Simulation summary

| compound | space group | measured | method | remark | cell volume per atom [Å³ per atom] |
|---|---|---|---|---|---|
| MgNi₄Ga₃ | R-3m | - | r2SCAN+rVV10 | - | 12.1 |
| BaAu₂GaAl | I-4m2 | - | DFT-r2SCAN | - | 23.3 |
| Z phase (TaCrN) | - | - | DFT-r2SCAN | - | 11.0 |
| In8As3Sb5 | Cm | - | PET-MAD-S 1.6+D3(BJ) (machine-learned potential) | - | 31.9 |
| Ag₃AuHg₄S₄ | P-1 | - | MACE-MPA-0 (machine-learned potential) | - | 26.3 |
| Na₃LiAu₄Br₈ | R-3m | - | DFT-PBEsol | - | 31.5 |
| Cs2ThI6 | Fm-3m | - | DFT-HSE06 | - | 51.5 |
| Ir₂IBr₅ | P1 | - | rVV10 | - | 28.2 |
| Ba₂NiF₆ | P-3m1 | - | PET-OMat-S (machine-learned potential) | - | 15.0 |
| Zr₃Co₃Zn₂Hg | Amm2 | - | DFT-r2SCAN | doubtful | 16.0 |
| RuPt2Au | R-3m | - | PET-OMAD-S (machine-learned potential) | - | 15.0 |
| SrCaPdNiAs₄ | P1 | - | DFT-r2SCAN | - | 20.5 |
| CdSn2Se2S | I4/mmm | - | r2SCAN+rVV10 | - | 25.1 |
| MgHgZnS₃ | Imm2 | - | DFT-r2SCAN | - | 22.6 |
| Bi2OS2 | P4/nmm | - | SevenNet-l3i5+D3(BJ) (machine-learned potential) | - | 21.7 |
| K₂SrZn₂Se₃S | Cm | - | DFT-HSE06 | - | 28.7 |
| KNaO | Cmmm | - | DFT-r2SCAN | - | 20.6 |
| MoGe₂ | P6₂22 | MoGe2 (Pnma): volume 15.65 Å³/atom (diffraction) | DFT-r2SCAN | - | 15.0 |
| Sr₄Al₃In | Pm | - | DFT-PBEsol | - | 36.7 |
| HfSnS₂Te₂ | P2/m | - | rev-vdW-DF2 | - | 27.4 |
| GaSbSeTe₂ | Cm | - | r2SCAN+D3(BJ) | - | 30.5 |
| Fe2Co3Pt2 | C2/m | - | DFT-r2SCAN | doubtful: it relaxed to a cell whose proportions differ from the given one's by over 8% | 12.8 |
| D019 Ni₃Al | - | - | DFT-PBEsol | - | 10.9 |
| Sc2SiSe | R-3m | - | r2SCAN+SOC | - | 20.6 |
| Y₄N₂STe₂ | C2/m | - | PET-OMat-S+D3(BJ) (machine-learned potential) | - | 23.2 |
| In₃AlAs₂Sb₂ | P3m1 | - | DFT-PBEsol | - | 29.9 |
| CoTi₂Se₄ | C2/m | - | SevenNet-0 (machine-learned potential) | - | 18.4 |
| GaFeN₂ | P-4m2 | - | vdW-DF3-opt2 | - | 10.6 |
| SrGaP | Pnma | - | DFT-PBEsol | - | 23.5 |
| In₉GaSnPb | Pmm2 | - | PET-OMAD-S (machine-learned potential) | doubtful: it relaxed to a cell whose proportions differ from the given one's by over 8% | 25.5 |
| MnFe₃ | P4/mmm | - | DFT-PBEsol | - | 10.7 |
| PrAgPb | P63mc | - | DFT-r2SCAN | not the ground state | 26.9 |